{"compound": "rock-salt zirconium monosulfide", "method": "HSE06", "atomic volume [Å³/atom]": 17, "measured": "ZrS (P4/nmm): volume 19.88 Å³/atom (diffraction)"}
{"compound": "ZrTi2S", "space_group": "Cmcm", "method": "PET-OMat-S (machine-learned potential)", "atomic volume [Å³/atom]": 16}
{"compound": "NdNi4Cu", "space_group": "Cmmm", "system": "under biaxial strain of +0.75% in the (001) plane", "method": "PBEsol", "atomic volume [Å³/atom]": 14}
{"compound": "TiNb2Ru4Al", "space_group": "R-3m", "system": "under biaxial strain of -1% in the (0001) plane", "method": "r²SCAN+D3(BJ)-ATM", "atomic volume [Å³/atom]": 15}
{"compound": "HgBrI", "space_group": "Cmc2_1", "method": "rev-vdW-DF2", "atomic volume [Å³/atom]": 36}
{"compound": "CaIn2PbCl6", "space_group": "R3", "method": "PBEsol", "atomic volume [Å³/atom]": 31}
{"compound": "Nb4VB6", "space_group": "Cmmm", "method": "PET-OMat-S (machine-learned potential)", "atomic volume [Å³/atom]": 11}
{"compound": "Sc2VAsO8", "space_group": "I-4", "system": "under uniaxial strain of +2% in the [001] direction", "method": "HSE06", "atomic volume [Å³/atom]": 10}
{"compound": "BaCuCrF6", "space_group": "C2", "method": "r2SCAN", "atomic volume [Å³/atom]": 16}
{"compound": "Ti2GaN", "space_group": "P63/mmc", "system": "+1.5% uniaxial strain along [0001]", "method": "PET-OMat-S (machine-learned potential)", "atomic volume [Å³/atom]": 13}
{"compound": "elemental nitrogen", "space_group": "P6_3/mmc", "system": "under biaxial strain of -2% in the (0001) plane", "method": "LDA", "atomic volume [Å³/atom]": 17}
{"compound": "ditantalum pentoxide", "space_group": "C2/m", "system": "pressure: 6 GPa", "method": "HSE06", "atomic volume [Å³/atom]": 13, "measured": "Ta2O5 (Pmmm) at ambient pressure: volume 12.73 Å³/atom (diffraction)"}
{"compound": "dicalcium ruthenate", "space_group": "I4/mmm", "method": "PBEsol", "atomic volume [Å³/atom]": 12, "measured": "Ca2RuO4 (Pbca): volume 12.69 Å³/atom (diffraction)"}
{"compound": "V2CSb", "space_group": "P63/mmc", "method": "HSE06", "atomic volume [Å³/atom]": 13}
{"compound": "Ca4SnGeTe6", "space_group": "C2/m", "method": "HSE06", "atomic volume [Å³/atom]": 32}
{"compound": "HfNi6Ge6", "space_group": "P6/mmm", "system": "under biaxial strain of +1.5% in the (0001) plane", "method": "MACE-MPA-0 (machine-learned potential)", "atomic volume [Å³/atom]": 14}
{"compound": "Sn2SSe3", "space_group": "P3m1", "method": "rev-vdW-DF2", "atomic volume [Å³/atom]": 24}
{"compound": "selenium(VI) oxide", "space_group": "Cmcm", "method": "HSE06+D3", "atomic volume [Å³/atom]": 21, "measured": "SeO3 (P-421c): volume 15.32 Å³/atom (diffraction)"}
{"compound": "ZnInGaSe3Te", "space_group": "P1", "system": "P1 chemical order, 50% hetero-pairs", "method": "r2SCAN", "atomic volume [Å³/atom]": 28}
{"compound": "Nb5Cu3", "space_group": "P4/mmm", "method": "BEEF-vdW", "atomic volume [Å³/atom]": 16}
{"compound": "SnSbSe2", "space_group": "P2_1/m", "system": "under biaxial strain of -0.5% in the (001) plane", "method": "r2SCAN", "atomic volume [Å³/atom]": 29}
{"compound": "rock-salt yttrium(III) nitride", "space_group": "Fm-3m", "system": "under uniaxial strain of +1% in the [001] direction", "method": "PBEsol", "atomic volume [Å³/atom]": 14, "measured": "unstrained YN (Fm-3m): volume 14.50 Å³/atom (diffraction)"}
{"compound": "Bi2TaVO8", "space_group": "P2/c", "method": "PBEsol", "atomic volume [Å³/atom]": 15}
{"compound": "RuCo3Si8", "space_group": "Cmmm", "system": "pressure: 12 GPa", "method": "PBEsol", "atomic volume [Å³/atom]": 12}